When NiGaLa2B2N2 (P-4m2) is calculated with DFT-PBEsol, the formation energy is -0.97 eV per atom.

When RhCuAl (P-3m1) is calculated with r²SCAN+SOC, the volume is 12.9 Å³ per atom.

We ran rVV10 on TiHfSe4 (P2/m) (at p = 4 GPa) and found that its density of states within about 0.2 eV of the Fermi level is 0.246 states/eV per atom.

We ran PET-MAD-S 1.6 (machine-learned potential) on zincblende indium(III) phosphide (under uniaxial strain of +0.8% in the [110] direction) and found that its energy relative to the unstrained cell is 0.290 meV/atom and its uniaxial stress, positive in tension is 0.550 GPa.

We ran PET-OMat-S (machine-learned potential) on cadmium gallium sulfide (P-42m) and found that its volume is 23.4 Å³ per atom. In experiments on CdGa2S4 (I-4), the volume is 22.37 Å³/atom (diffraction).

When LiRh2Zr (P4/mmm) is calculated with HSE12s, the density of states within about 0.2 eV of the Fermi level is 0.340 states/eV per atom and the mean Fermi velocity is 6.711 10⁵ m/s.

When Ni2ZrCd (P4/mmm) is calculated with SevenNet-l3i5 (machine-learned potential), the bulk modulus is 115 GPa.

We ran DFT-PBEsol on InBr2I (P6_3/mmc) and found that its hole mass (harmonic mean over directions) is 1.181 m_e, its elastic constant C11 is 8.68 GPa, its elastic constant C12 is 8.11 GPa, its elastic constant C13 is 15.50 GPa and its elastic constant C33 is 32.40 GPa.

We ran SevenNet-0 (machine-learned potential) on CoFeTa4 (I422) and found that its shear modulus (Hill average) is 44.52 GPa, its Young's modulus (Hill average) is 125.4 GPa, its elastic constant C11 is 275.7 GPa, its elastic constant C12 is 207.5 GPa, its elastic constant C13 is 194.7 GPa and its elastic constant C33 is 311.7 GPa.

When RhRbS2 (R-3m) is calculated with DFT-PBEsol, the elastic constant C33 is 91.81 GPa, the elastic constant C44 is 37.86 GPa, the Poisson's ratio (Hill average) is 0.268, the longitudinal speed of sound in a polycrystal is 4.902 km/s, the transverse speed of sound in a polycrystal is 2.761 km/s and the elastic Debye temperature is 334.7 K.

When CoPS (Pmn21) is calculated with optB88-vdW, the volume is 13.8 Å³ per atom.

When MoReSi (P-62m) is calculated with PET-OMAD-S (machine-learned potential) (remark: without LO-TO splitting), the highest zone-center phonon is 384 cm⁻¹.

When Ca4TaSbN6 (C2) is calculated with PET-OMat-S+D3(BJ) (machine-learned potential), the transverse speed of sound in a polycrystal is 3.113 km/s and the elastic Debye temperature is 415.3 K.

When Al3CoPt2 (P4/mmm) (under uniaxial strain of -0.75% in the [110] direction) is calculated with DFT-r2SCAN, the lowest optical phonon at the zone centre (negative if imaginary) is 51.48 cm⁻¹.

We ran DFT-HSE06 on Y2CuAgSn (Amm2) and found that its lowest optical phonon at the zone centre (negative if imaginary) is 68.00 cm⁻¹.

When Zn4SiGeO8 (F-43m) is calculated with PET-MAD-S 1.6 (machine-learned potential) (remark: without LO-TO splitting), the highest zone-center phonon is 795 cm⁻¹.

When AlGaHgTe2SSe (P1) is calculated with DFT-r2SCAN (remark: doubtful), the electron effective mass is 0.20 electron masses.

When MgCeCo2P2 (P-3m1) is calculated with DFT-PBEsol (remark: without LO-TO splitting), the highest zone-center phonon is 413 cm⁻¹.

When FrAlO2 (Fd-3m) is calculated with DFT-r2SCAN (remark: without LO-TO splitting), the highest zone-center phonon is 868 cm⁻¹.

When Zn7S3Te4 (Imm2) is calculated with AM05 (remark: doubtful: it includes the strain energy of another functional's geometry), the formation energy is -0.50 eV per atom.

When TaLa3O7 (C222_1) is calculated with PBEsol0, the calculated smallest direct gap is 6.196 eV. In the lab, TaLa3O7 (orthorhombic weberite, Cmcm) shows a band gap of 4.6 eV.

When AgSrBa2 (P4/mmm) is calculated with optB88-vdW, the resistivity times mean free path, ρλ (in the basal plane) is 22.19 10⁻¹⁶ Ω m² and the resistivity times mean free path, ρλ (along c) is 23.91 10⁻¹⁶ Ω m².

We ran DD-r²SCANH on Al2GaIn5O12 (P1) ((100) plane strained biaxially by +3%) and found that its calculated band gap is 4.21 eV.

When Li2KF3 (Immm) is calculated with PET-MAD-S 1.6+D3(BJ) (machine-learned potential), the formation energy is -3.16 eV per atom.

When AlYSc4N6 (Amm2) is calculated with TM (remark: doubtful: the gap is so narrow that the bands may be inverted), the electron effective mass is 0.21 electron masses.

When Zn3BeSTe3 (R3m) is calculated with r²SCAN+SOC, the electron effective mass is 0.20 electron masses.

We ran DFT-HSE06 on TiPtAuCu (I-4m2) and found that its calculated band gap is 0.00 eV.

We ran DFT-PBEsol on GaB2P3 (P3m1) ((0001) plane strained biaxially by +0.8%) and found that its volume is 14.3 Å³ per atom.

We ran GW (G0W0@r²SCAN) on TlInSeCl6 (I-4) (-0.8% uniaxial strain along [001]) and found that its calculated smallest direct gap is 4.133 eV.

We ran vdW-DF2 on InZn3LaCa (P3m1) and found that its density of states within about 0.2 eV of the Fermi level is 0.911 states/eV per atom.

We ran DFT-PBEsol on 8H-SiC (P63mc) (at 4 GPa) and found that its lowest optical phonon at the zone centre (negative if imaginary) is 109.5 cm⁻¹, its mean electronic relative permittivity is 7.118, its long-wavelength refractive index (mean over directions) is 2.668 and its birefringence (extraordinary less ordinary index) is 0.039. As measured, SiC (8-layer polytype, P63mc) has a size of the birefringence of 0.0377 (doped, at 584 nm, interference fringes in a prism). As measured, SiC (phase not stated) at ambient pressure has an electronic permittivity of 6.7 (table mostly at 300 K). As measured, SiC (α, wurtzite, P63mc) at ambient pressure has a refractive index of 2.65 (300 K).

We ran DFT-PBEsol on Zr2TiZn (P42/mmc) and found that its bulk modulus is 108 GPa.